Relaxed structures from a DFT study of Bi on Si's site in Si2CN4 (Aea2)

They can include metastable forms and reference structures, such as a clean host or a free molecule. Learned potentials proposed many of the starting structures, and made any amorphous part.

A periodic cell (BiC12N48Si23, charge +1), relaxed in r2SCAN with forces of up to 0.18 eV/Å left:
84
Lattice="10.9346 0 0 5.4673 -6.963 -7.2743 5.4673 6.963 -7.2743" pbc="T T T"
C 16.34 0.034 -14.339
C 10.993 -0.371 -13.831
N 10.969 0.717 -13.246
N 13.667 -1.188 -11.959
N 19.309 -1.189 -11.895
C 19.111 0.003 -11.916
N 18.909 1.189 -11.886
C 13.665 0.011 -11.813
N 13.647 1.206 -11.613
Si 7.701 -4.178 -9.791
Si 15.819 -2.715 -9.787
Si 16.968 2.847 -9.757
Si 13.17 -4.14 -9.713
Si 10.426 -2.817 -9.737
Si 11.472 2.817 -9.719
Si 8.74 4.145 -9.709
Si 14.218 4.172 -9.71
C 10.915 0.007 -9.467
C 16.408 0.053 -9.5
N 16.686 1.218 -9.479
N 10.705 -1.182 -9.442
N 16.129 -1.116 -9.444
N 11.115 1.195 -9.423
N 17.099 -3.695 -9.19
N 11.652 -3.773 -8.982
N 8.924 -3.27 -8.993
N 14.371 -3.143 -8.964
N 7.515 3.208 -8.959
N 12.983 3.216 -8.98
N 15.718 3.732 -8.98
N 10.257 3.8 -8.978
Bi 5.858 -4.57 -7.303
Si 11.477 -4.129 -7.303
Si 8.758 -2.877 -7.315
Si 14.142 -2.736 -7.298
Si 7.702 2.73 -7.314
Si 13.122 2.867 -7.306
Si 15.912 3.949 -7.306
Si 10.379 4.172 -7.304
N 8.204 -1.297 -7.097
N 13.672 -1.151 -7.061
C 8.191 -0.089 -7.144
C 13.592 0.052 -7.073
N 8.173 1.118 -7.145
N 5.606 5.525 -7.094
N 11.062 -5.739 -7.042
N 13.497 1.249 -7.021
N 10.667 5.81 -7.029
N 12.998 -3.791 -6.56
N 10.293 -3.107 -6.567
N 11.622 3.242 -6.556
N 8.867 3.757 -6.567
N 14.381 3.795 -6.566
N 7.696 -3.954 -6.484
N 15.645 -3.001 -6.492
N 6.159 2.961 -6.54
Si 13.14 -4.134 -4.88
Si 10.422 -2.748 -4.886
Si 11.449 2.879 -4.887
Si 8.697 4.17 -4.911
Si 14.236 4.16 -4.894
Si 7.75 -4.174 -4.785
Si 4.94 -2.8 -4.803
Si 6.022 2.763 -4.833
N 10.779 -1.119 -4.629
C 10.895 0.08 -4.644
N 11.002 1.281 -4.589
N 5.325 -1.2 -4.485
C 5.475 -0.008 -4.482
N 5.617 1.186 -4.394
N 13.024 3.146 -4.182
N 4.82 3.808 -4.15
N 10.241 3.909 -4.184
N 6.178 -3.804 -4.133
N 11.637 -3.723 -4.14
N 3.427 -3.2 -4.095
N 8.915 -3.105 -4.113
N 7.547 3.146 -4.122
N 2.941 -1.158 -2.245
C 2.629 -0.007 -2.161
N 8.431 -1.162 -2.126
C 8.284 0.031 -2.145
N 8.17 1.234 -2.081
N 2.271 1.153 -2.009

A periodic cell (BiC12N48Si23, charge -1), relaxed in r2SCAN with forces of up to 0.15 eV/Å left:
84
Lattice="10.9346 0 0 5.4673 -6.963 -7.2743 5.4673 6.963 -7.2743" pbc="T T T"
C 16.356 0.029 -14.357
C 10.939 -0.423 -13.363
N 10.988 0.507 -12.603
N 13.739 -1.172 -11.979
N 19.252 -1.209 -11.872
C 19.076 -0.014 -11.911
N 18.849 1.169 -11.894
C 13.71 0.024 -11.813
N 13.7 1.215 -11.594
Si 7.669 -4.102 -9.792
Si 15.879 -2.729 -9.766
Si 13.168 -4.119 -9.73
Si 10.421 -2.798 -9.741
Si 11.496 2.83 -9.721
Si 16.956 2.884 -9.738
Si 8.759 4.16 -9.728
Si 14.225 4.176 -9.72
N 10.731 -1.16 -9.475
N 16.026 -1.065 -9.514
C 10.924 0.03 -9.479
C 16.335 0.095 -9.512
N 11.104 1.22 -9.385
N 16.623 1.263 -9.445
N 17.142 -3.625 -9.15
N 11.655 -3.746 -8.99
N 8.93 -3.233 -8.995
N 14.391 -3.176 -8.975
N 7.536 3.213 -8.972
N 13.016 3.188 -8.977
N 10.278 3.821 -8.983
N 15.746 3.839 -8.98
Bi 5.796 -4.896 -7.355
Si 11.469 -4.113 -7.315
Si 8.699 -2.919 -7.304
Si 14.211 -2.798 -7.293
Si 7.688 2.756 -7.317
Si 13.159 2.84 -7.302
Si 15.929 4.146 -7.293
Si 10.404 4.16 -7.306
N 11.053 -5.739 -7.094
N 8.207 -1.298 -7.067
N 13.759 -1.183 -7.075
C 8.153 -0.091 -7.12
C 13.643 0.016 -7.074
N 8.093 1.119 -7.122
N 13.512 1.214 -7.011
N 5.445 5.73 -7.041
N 10.713 5.8 -7.019
N 12.986 -3.793 -6.564
N 10.272 -3.119 -6.573
N 6.164 3.068 -6.563
N 11.641 3.218 -6.566
N 8.893 3.748 -6.572
N 14.391 3.796 -6.577
N 7.65 -4.013 -6.513
N 15.67 -3.157 -6.514
Si 13.144 -4.14 -4.881
Si 4.96 -2.846 -4.877
Si 10.415 -2.761 -4.895
Si 6.023 2.791 -4.872
Si 11.472 2.879 -4.885
Si 8.726 4.177 -4.914
Si 14.236 4.154 -4.911
Si 7.739 -4.186 -4.827
N 10.782 -1.126 -4.656
C 10.901 0.073 -4.662
N 5.289 -1.2 -4.6
C 5.474 -0.012 -4.588
N 11.005 1.274 -4.606
N 5.649 1.184 -4.505
N 13.047 3.128 -4.211
N 4.819 3.809 -4.151
N 10.259 3.898 -4.183
N 6.21 -3.764 -4.11
N 11.643 -3.712 -4.136
N 3.449 -3.22 -4.104
N 8.915 -3.114 -4.125
N 7.546 3.173 -4.138
N 2.954 -1.148 -2.27
N 8.316 -1.175 -2.173
C 2.681 0.023 -2.226
C 8.199 0.022 -2.196
N 2.38 1.195 -2.118
N 8.081 1.223 -2.149

A periodic cell (BiC12N48Si23, charge -3), relaxed in r2SCAN with forces of up to 0.12 eV/Å left:
84
Lattice="10.9346 0 0 5.4673 -6.963 -7.2743 5.4673 6.963 -7.2743" pbc="T T T"
C 16.387 0.066 -14.405
C 10.939 -0.669 -13.214
N 11.115 -0.038 -12.226
N 19.17 -1.199 -11.959
C 19.07 0.004 -11.96
N 13.982 -1.034 -11.9
C 13.764 0.157 -11.852
N 18.905 1.196 -11.901
N 13.638 1.351 -11.714
Si 7.707 -4.271 -9.828
Si 13.159 -4.04 -9.73
Si 15.94 -2.916 -9.7
Si 10.354 -2.783 -9.729
Si 16.903 2.772 -9.733
Si 11.442 2.855 -9.748
Si 8.682 4.121 -9.704
Si 14.2 4.216 -9.709
N 16.409 -1.277 -9.451
C 16.466 -0.075 -9.49
C 10.873 0.04 -9.486
N 16.527 1.139 -9.476
N 10.582 -1.131 -9.445
N 11.146 1.215 -9.405
N 17.09 -4.049 -9.245
N 11.636 -3.688 -8.986
N 8.871 -3.267 -8.99
N 14.399 -3.149 -8.965
N 7.482 3.123 -8.96
N 12.953 3.258 -8.99
N 10.201 3.775 -8.963
N 15.704 3.765 -8.987
Bi 6.1 -5.376 -7.422
N 13.31 -1.156 -7.442
Si 11.484 -4.058 -7.307
Si 8.677 -2.879 -7.311
Si 14.193 -2.658 -7.294
C 13.379 0.033 -7.265
Si 7.663 2.81 -7.274
Si 13.098 2.854 -7.321
Si 15.875 4.148 -7.314
Si 10.366 4.196 -7.315
N 11.11 -5.707 -7.104
N 8.383 -1.191 -7.149
C 8.232 -0.001 -7.094
N 10.744 5.835 -7.113
N 16.214 5.765 -7.084
N 8.109 1.204 -6.987
N 13.431 1.227 -7.048
N 12.994 -3.729 -6.551
N 10.254 -3.117 -6.561
N 11.591 3.251 -6.567
N 14.348 3.77 -6.586
N 8.849 3.858 -6.553
N 7.533 -3.76 -6.489
N 15.596 -2.502 -6.478
N 6.135 3.126 -6.547
Si 13.138 -4.117 -4.888
Si 7.642 -4.026 -4.859
Si 10.403 -2.777 -4.878
Si 4.885 -2.652 -4.871
Si 6.006 2.862 -4.856
Si 11.448 2.876 -4.888
Si 14.182 4.159 -4.927
Si 8.741 4.279 -4.875
C 10.95 0.036 -4.69
N 11.016 1.238 -4.721
N 10.881 -1.168 -4.608
N 5.75 1.232 -4.53
C 5.487 0.061 -4.375
N 12.997 3.173 -4.219
N 10.238 3.847 -4.151
N 11.595 -3.796 -4.132
N 6.113 -3.692 -4.122
N 3.393 -3.182 -4.085
N 8.873 -3.024 -4.117
N 5.249 -1.101 -4.148
N 7.505 3.328 -4.123
N 4.755 3.818 -4.139
N 2.908 1.11 -2.726
C 2.855 -0.06 -2.432
N 8.013 1.26 -2.293
C 8.218 0.074 -2.218
N 2.803 -1.228 -2.107
N 8.414 -1.112 -2.102

A periodic cell (BiC12N48Si23, charge -2, atomic moments summing to 0.7 μB), relaxed in r2SCAN with forces of up to 0.16 eV/Å left:
84
Lattice="10.9346 0 0 5.4673 -6.963 -7.2743 5.4673 6.963 -7.2743" pbc="T T T"
C 16.365 0.054 -14.38
C 10.865 -0.489 -13.245
N 10.817 0.382 -12.426
N 19.188 -1.23 -11.886
N 13.741 -1.127 -11.95
C 19.024 -0.033 -11.917
N 18.775 1.146 -11.887
C 13.702 0.078 -11.837
N 13.687 1.272 -11.658
Si 7.656 -4.138 -9.761
Si 13.144 -4.09 -9.748
Si 10.392 -2.794 -9.744
Si 15.885 -2.783 -9.748
Si 11.519 2.826 -9.722
Si 16.951 2.867 -9.732
Si 8.771 4.121 -9.739
Si 14.241 4.195 -9.699
N 10.726 -1.157 -9.502
N 16.203 -1.136 -9.458
C 10.947 0.028 -9.489
C 16.388 0.052 -9.488
N 16.564 1.247 -9.451
N 11.165 1.209 -9.366
N 17.064 -3.813 -9.177
N 11.634 -3.733 -8.993
N 8.901 -3.207 -8.995
N 14.354 -3.132 -9
N 7.538 3.186 -8.975
N 13.029 3.201 -8.964
N 10.282 3.789 -8.975
N 15.762 3.847 -8.963
Bi 16.509 -5.142 -7.438
Si 11.467 -4.083 -7.313
Si 8.708 -2.878 -7.29
Si 14.239 -2.826 -7.292
Si 7.696 2.796 -7.305
Si 13.152 2.833 -7.293
Si 10.411 4.178 -7.309
Si 15.93 4.159 -7.277
N 11.026 -5.71 -7.096
N 8.331 -1.21 -7.134
N 13.805 -1.19 -7.063
C 8.238 -0.014 -7.122
C 13.646 0.003 -7.065
N 8.157 1.196 -7.057
N 10.765 5.817 -7.065
N 13.477 1.199 -7.004
N 5.47 5.733 -6.99
N 12.989 -3.796 -6.566
N 10.308 -3.061 -6.576
N 6.161 3.073 -6.565
N 11.637 3.232 -6.554
N 8.885 3.822 -6.577
N 14.39 3.782 -6.568
N 7.653 -3.86 -6.498
N 15.692 -3.205 -6.537
Si 13.14 -4.153 -4.886
Si 7.742 -4.105 -4.875
Si 4.976 -2.878 -4.913
Si 10.427 -2.744 -4.887
Si 6.015 2.791 -4.878
Si 11.458 2.895 -4.869
Si 14.213 4.141 -4.902
Si 8.717 4.229 -4.911
C 10.907 0.086 -4.653
N 5.267 -1.208 -4.634
N 10.835 -1.117 -4.621
C 5.465 -0.022 -4.616
N 10.968 1.291 -4.623
N 5.653 1.175 -4.533
N 13.028 3.13 -4.19
N 7.53 3.213 -4.154
N 4.799 3.797 -4.152
N 10.247 3.925 -4.184
N 6.222 -3.749 -4.097
N 11.645 -3.713 -4.128
N 3.466 -3.263 -4.114
N 8.934 -3.079 -4.096
N 2.971 -1.201 -2.255
C 2.755 -0.013 -2.274
C 8.183 0.037 -2.209
N 2.527 1.169 -2.23
N 8.003 1.227 -2.249
N 8.351 -1.154 -2.11

A periodic cell (BiC12N48Si23, atomic moments summing to 0.7 μB), relaxed in r2SCAN with forces of up to 0.15 eV/Å left:
84
Lattice="10.9346 0 0 5.4673 -6.963 -7.2743 5.4673 6.963 -7.2743" pbc="T T T"
C 16.341 0.031 -14.352
C 11.019 -0.465 -13.514
N 10.988 0.565 -12.863
N 13.7 -1.184 -11.96
N 19.297 -1.192 -11.892
C 19.093 -0.001 -11.915
N 18.868 1.181 -11.887
C 13.688 0.014 -11.809
N 13.667 1.208 -11.605
Si 7.68 -4.131 -9.799
Si 15.852 -2.712 -9.777
Si 16.965 2.874 -9.755
Si 13.172 -4.13 -9.718
Si 10.424 -2.811 -9.74
Si 11.482 2.826 -9.724
Si 8.749 4.154 -9.72
Si 14.218 4.172 -9.72
N 10.704 -1.17 -9.468
N 16.033 -1.07 -9.488
C 10.915 0.018 -9.479
C 16.345 0.091 -9.517
N 16.639 1.254 -9.475
N 11.113 1.206 -9.414
N 17.143 -3.604 -9.156
N 11.658 -3.753 -8.986
N 8.933 -3.265 -8.998
N 14.39 -3.167 -8.967
N 7.525 3.209 -8.965
N 12.999 3.201 -8.98
N 10.266 3.81 -8.979
N 15.736 3.797 -8.98
Bi 5.78 -4.762 -7.358
Si 11.472 -4.12 -7.311
Si 8.711 -2.921 -7.312
Si 14.18 -2.761 -7.293
Si 7.703 2.723 -7.319
Si 13.138 2.854 -7.306
Si 15.926 4.001 -7.295
Si 10.387 4.165 -7.305
N 8.158 1.103 -7.153
N 11.062 -5.741 -7.075
N 8.196 -1.314 -7.089
N 13.69 -1.164 -7.087
C 8.177 -0.107 -7.144
C 13.609 0.038 -7.081
N 13.514 1.237 -7.013
N 5.654 5.536 -6.984
N 10.672 5.806 -7.026
N 12.991 -3.789 -6.564
N 10.271 -3.124 -6.574
N 6.159 2.962 -6.551
N 11.631 3.233 -6.561
N 8.876 3.743 -6.568
N 14.385 3.803 -6.576
N 7.645 -3.999 -6.511
N 15.658 -3.068 -6.504
Si 13.141 -4.13 -4.883
Si 10.409 -2.754 -4.899
Si 11.461 2.882 -4.886
Si 8.712 4.17 -4.912
Si 14.24 4.158 -4.903
Si 7.735 -4.183 -4.821
Si 4.949 -2.823 -4.847
Si 6.027 2.76 -4.841
N 10.762 -1.118 -4.658
C 10.888 0.08 -4.662
N 11 1.281 -4.6
N 5.308 -1.203 -4.528
C 5.475 -0.015 -4.509
N 5.633 1.18 -4.409
N 13.038 3.141 -4.206
N 4.825 3.807 -4.156
N 10.251 3.908 -4.184
N 6.191 -3.786 -4.123
N 11.64 -3.703 -4.141
N 3.438 -3.212 -4.1
N 8.909 -3.116 -4.123
N 7.55 3.154 -4.129
N 2.943 -1.153 -2.26
N 8.371 -1.171 -2.151
C 2.646 0.01 -2.214
C 8.235 0.025 -2.171
N 2.307 1.174 -2.101
N 8.116 1.225 -2.111

A periodic cell (BiC12N48Si23, charge +1), relaxed in r2SCAN with forces of up to 0.32 eV/Å left:
84
Lattice="10.9346 0 0 5.4673 -6.963 -7.2743 5.4673 6.963 -7.2743" pbc="T T T"
C 16.34 0.052 -14.368
C 10.89 -0.321 -13.889
N 10.745 0.78 -13.337
N 13.74 -1.155 -11.973
N 19.334 -1.186 -11.9
C 19.093 -0.003 -11.918
N 18.842 1.172 -11.883
C 13.67 0.038 -11.81
N 13.585 1.226 -11.591
Si 7.757 -4.225 -9.806
Si 15.885 -2.769 -9.777
Si 16.939 2.781 -9.759
Si 13.186 -4.103 -9.71
Si 10.425 -2.792 -9.729
Si 11.479 2.847 -9.725
Si 8.697 4.07 -9.699
Si 14.242 4.2 -9.702
N 16.507 1.163 -9.578
C 10.925 0.032 -9.483
C 16.456 -0.032 -9.497
N 11.158 1.214 -9.454
N 10.685 -1.151 -9.448
N 16.405 -1.233 -9.352
N 17.087 -3.908 -9.24
N 11.668 -3.732 -8.979
N 8.915 -3.239 -8.991
N 14.408 -3.122 -8.956
N 7.512 3.062 -8.962
N 12.984 3.263 -8.985
N 15.736 3.726 -8.975
N 10.238 3.795 -8.984
Bi 5.859 -4.481 -7.253
Si 11.491 -4.112 -7.308
Si 8.773 -2.876 -7.31
Si 14.136 -2.696 -7.299
Si 7.709 2.702 -7.288
Si 13.131 2.905 -7.315
Si 15.929 3.959 -7.304
Si 10.377 4.185 -7.319
N 11.087 -5.725 -7.057
N 13.618 -1.123 -7.098
C 8.188 -0.109 -7.066
C 13.568 0.083 -7.103
N 5.6 5.549 -7.068
N 10.643 5.833 -7.077
N 8.188 -1.318 -7.035
N 8.177 1.097 -7.038
N 13.495 1.28 -7.05
N 13.014 -3.78 -6.561
N 10.306 -3.1 -6.562
N 11.634 3.278 -6.565
N 8.872 3.766 -6.571
N 14.396 3.814 -6.566
N 7.731 -3.98 -6.479
N 15.647 -2.905 -6.478
N 6.169 2.971 -6.531
Si 13.131 -4.146 -4.883
Si 10.442 -2.741 -4.88
Si 11.466 2.889 -4.903
Si 8.72 4.188 -4.912
Si 14.244 4.163 -4.893
Si 7.755 -4.143 -4.767
Si 4.917 -2.755 -4.774
Si 6.04 2.79 -4.823
C 10.923 0.082 -4.671
N 10.82 -1.118 -4.63
N 11.019 1.284 -4.65
N 5.194 -1.151 -4.379
C 5.456 0.024 -4.423
N 5.705 1.2 -4.38
N 13.032 3.151 -4.183
N 10.264 3.915 -4.183
N 6.18 -3.755 -4.14
N 11.634 -3.74 -4.133
N 3.421 -3.236 -4.09
N 8.928 -3.076 -4.109
N 7.558 3.195 -4.112
N 4.823 3.815 -4.139
N 2.761 -1.281 -2.185
C 2.685 -0.083 -2.204
N 8.513 -1.126 -2.102
C 8.312 0.061 -2.146
N 2.576 1.124 -2.142
N 8.145 1.257 -2.109

A periodic cell (BiC12N48Si23, charge -1), relaxed in r2SCAN with forces of up to 0.19 eV/Å left:
84
Lattice="10.9346 0 0 5.4673 -6.963 -7.2743 5.4673 6.963 -7.2743" pbc="T T T"
C 16.332 0.065 -14.361
C 19.12 0.028 -11.954
N 18.974 1.224 -11.994
N 19.273 -1.163 -11.857
N 13.836 -1.119 -11.801
C 13.661 0.075 -11.763
N 13.493 1.264 -11.616
Si 7.688 -4.211 -9.817
Si 13.118 -4.094 -9.707
Si 15.902 -2.894 -9.716
Si 10.343 -2.795 -9.72
Si 16.888 2.757 -9.724
Si 11.409 2.861 -9.719
Si 8.649 4.123 -9.698
Si 14.192 4.184 -9.694
N 10.63 -1.145 -9.48
C 16.451 -0.089 -9.481
C 10.86 0.039 -9.479
N 16.537 1.116 -9.506
N 16.376 -1.291 -9.4
N 11.082 1.224 -9.422
N 17.067 -4.013 -9.158
N 11.603 -3.708 -8.968
N 8.843 -3.226 -8.975
N 7.463 3.114 -8.951
N 12.92 3.26 -8.977
N 15.679 3.716 -8.958
N 10.176 3.803 -8.959
N 14.377 -3.193 -8.944
Si 11.427 -4.076 -7.294
Si 8.647 -2.873 -7.292
Si 14.144 -2.688 -7.293
N 13.501 -1.117 -7.307
Si 7.644 2.775 -7.267
Si 13.076 2.893 -7.303
Si 15.863 4.096 -7.282
Si 10.325 4.204 -7.297
Bi 5.703 -4.836 -7.195
C 13.488 0.08 -7.179
N 7.221 -6.721 -7.118
N 11.067 -5.71 -7.052
N 8.25 -1.229 -7.085
C 8.186 -0.027 -7.063
N 10.686 5.836 -7.066
N 8.136 1.182 -6.987
N 13.455 1.275 -7.012
C 6.348 6.378 -7.044
N 5.322 5.683 -6.934
N 12.939 -3.709 -6.551
N 11.562 3.254 -6.562
N 14.317 3.829 -6.572
N 7.535 -3.852 -6.476
N 10.207 -3.118 -6.548
N 15.607 -2.853 -6.488
N 6.108 3.058 -6.534
N 8.811 3.838 -6.539
Si 13.095 -4.108 -4.889
Si 10.373 -2.784 -4.866
Si 11.43 2.866 -4.892
Si 8.7 4.22 -4.857
Si 14.185 4.185 -4.902
Si 7.647 -4.101 -4.815
Si 4.855 -2.718 -4.832
Si 5.984 2.823 -4.838
C 10.93 0.029 -4.665
N 11.048 1.228 -4.681
N 10.815 -1.172 -4.592
N 5.69 1.208 -4.479
C 5.438 0.032 -4.428
N 5.198 -1.142 -4.292
N 12.964 3.215 -4.193
N 6.084 -3.753 -4.128
N 11.569 -3.803 -4.123
N 3.358 -3.185 -4.085
N 8.853 -3.086 -4.1
N 7.491 3.243 -4.105
N 4.749 3.8 -4.125
N 10.214 3.826 -4.139
N 2.79 1.156 -2.53
C 2.767 -0.037 -2.362
N 2.75 -1.232 -2.188
C 8.211 0.042 -2.172
N 7.992 1.229 -2.172
N 8.445 -1.139 -2.108

A periodic cell (BiC12N48Si23, charge -2, atomic moments summing to 0.7 μB), relaxed in r2SCAN with forces of up to 0.21 eV/Å left:
84
Lattice="10.9346 0 0 5.4673 -6.963 -7.2743 5.4673 6.963 -7.2743" pbc="T T T"
C 16.348 0.062 -14.382
C 10.918 -0.547 -13.244
N 10.994 0.264 -12.37
N 19.169 -1.197 -11.897
N 13.853 -1.092 -11.927
C 19.036 0.002 -11.928
N 18.84 1.189 -11.901
C 13.728 0.104 -11.8
N 13.658 1.296 -11.607
Si 7.68 -4.187 -9.815
Si 13.136 -4.053 -9.719
Si 15.909 -2.852 -9.716
Si 10.354 -2.765 -9.72
Si 16.898 2.805 -9.727
Si 11.456 2.86 -9.718
Si 8.684 4.113 -9.697
Si 14.206 4.215 -9.702
C 16.41 -0.021 -9.482
C 10.887 0.056 -9.462
N 16.479 1.187 -9.47
N 16.34 -1.223 -9.434
N 10.618 -1.12 -9.45
N 11.144 1.232 -9.362
N 17.078 -3.942 -9.201
N 11.618 -3.688 -8.977
N 8.861 -3.222 -8.982
N 14.373 -3.138 -8.968
N 7.485 3.111 -8.955
N 12.967 3.258 -8.969
N 10.213 3.801 -8.961
N 15.715 3.804 -8.968
Bi 5.825 -5.159 -7.356
Si 11.457 -4.068 -7.302
Si 8.652 -2.906 -7.285
Si 14.208 -2.723 -7.278
Si 7.652 2.77 -7.273
Si 13.113 2.874 -7.3
Si 10.356 4.19 -7.3
Si 15.892 4.153 -7.29
N 13.527 -1.146 -7.25
C 13.509 0.053 -7.152
N 11.069 -5.71 -7.104
N 8.257 -1.251 -7.069
C 8.171 -0.051 -7.062
N 10.692 5.833 -7.065
N 8.093 1.159 -6.997
N 13.469 1.254 -7.006
N 5.375 5.746 -7.038
N 12.971 -3.744 -6.552
N 10.238 -3.111 -6.558
N 11.597 3.256 -6.561
N 8.844 3.808 -6.553
N 14.353 3.812 -6.574
N 7.576 -3.915 -6.486
N 15.657 -2.867 -6.497
N 6.124 3.093 -6.539
Si 13.115 -4.12 -4.88
Si 4.897 -2.751 -4.864
Si 10.389 -2.764 -4.877
Si 11.443 2.884 -4.885
Si 8.717 4.235 -4.883
Si 14.188 4.175 -4.912
Si 7.673 -4.101 -4.829
Si 5.991 2.837 -4.846
C 10.919 0.057 -4.679
N 10.999 1.259 -4.678
N 10.833 -1.146 -4.625
N 5.681 1.222 -4.49
C 5.435 0.038 -4.449
N 5.192 -1.135 -4.326
N 13.006 3.16 -4.215
N 10.232 3.872 -4.155
N 11.593 -3.757 -4.123
N 6.143 -3.718 -4.1
N 3.395 -3.209 -4.079
N 8.874 -3.052 -4.107
N 7.502 3.269 -4.12
N 4.764 3.834 -4.133
N 2.742 1.155 -2.436
C 2.76 -0.043 -2.306
C 8.201 0.073 -2.195
N 8.013 1.264 -2.207
N 2.782 -1.239 -2.125
N 8.391 -1.116 -2.123

A periodic cell (BiC12N48Si23, charge -3), relaxed in r2SCAN with forces of up to 0.25 eV/Å left:
84
Lattice="10.9346 0 0 5.4673 -6.963 -7.2743 5.4673 6.963 -7.2743" pbc="T T T"
C 16.333 0.053 -14.339
N 13.806 -1.172 -12.059
N 19.348 -1.207 -11.863
C 13.691 0.015 -11.894
C 19.131 -0.018 -11.837
N 13.533 1.199 -11.7
N 18.906 1.162 -11.729
N 15.785 -3.022 -11.388
Si 7.73 -4.141 -9.763
Si 13.222 -4.117 -9.718
Si 10.459 -2.841 -9.724
Si 16.998 2.711 -9.673
Si 11.53 2.816 -9.713
Si 8.8 4.141 -9.725
Si 14.283 4.139 -9.677
Si 16.015 -2.659 -9.641
N 10.826 -1.197 -9.5
C 10.976 -0.003 -9.493
N 11.136 1.193 -9.443
N 16.742 1.137 -9.302
N 17.106 -3.922 -9.175
N 16.49 -1.165 -9.201
N 11.699 -3.768 -8.956
N 8.972 -3.236 -8.996
N 14.437 -3.168 -8.953
N 13.039 3.166 -8.954
N 7.559 3.295 -8.97
N 10.319 3.787 -8.967
N 15.773 3.737 -8.947
C 17.092 -0.047 -8.85
C 7.425 -0.101 -7.774
N 7.867 -1.288 -7.453
Si 7.702 2.655 -7.36
Bi 5.96 -4.936 -7.278
Si 11.456 -4.07 -7.268
Si 14.258 -2.853 -7.266
Si 8.648 -2.707 -7.338
N 7.927 1.028 -7.297
Si 13.173 2.808 -7.274
Si 10.419 4.142 -7.286
Si 15.956 4.104 -7.278
N 10.696 5.817 -7.062
N 14.71 -6.315 -7.049
N 11.009 -5.709 -7.026
N 13.863 -1.213 -7.004
C 13.672 -0.025 -7.043
N 13.45 1.163 -7.007
C 15.396 6.631 -7.013
N 5.335 5.726 -6.949
N 10.294 -2.992 -6.572
N 7.745 -3.873 -6.475
N 12.987 -3.784 -6.519
N 15.713 -3.236 -6.5
N 6.23 3.144 -6.534
N 11.68 3.246 -6.528
N 8.941 3.662 -6.548
N 14.42 3.729 -6.545
Si 4.987 -2.849 -4.884
Si 10.463 -2.764 -4.862
Si 6.087 2.81 -4.875
Si 14.28 4.137 -4.887
Si 8.795 4.159 -4.902
Si 13.155 -4.167 -4.844
Si 7.786 -4.122 -4.834
Si 11.492 2.901 -4.838
N 5.353 -1.205 -4.627
C 5.539 -0.014 -4.637
C 10.942 0.07 -4.612
N 5.701 1.182 -4.57
N 11.043 1.272 -4.631
N 10.848 -1.133 -4.52
N 13.074 3.142 -4.173
N 6.227 -3.784 -4.111
N 11.647 -3.785 -4.103
N 3.481 -3.224 -4.106
N 8.965 -3.132 -4.078
N 7.581 3.223 -4.111
N 4.855 3.77 -4.129
N 8.034 1.176 -2.377
N 3.125 -1.149 -2.317
C 8.224 -0.008 -2.271
C 2.858 0.017 -2.245
N 8.393 -1.2 -2.148
N 2.594 1.188 -2.11
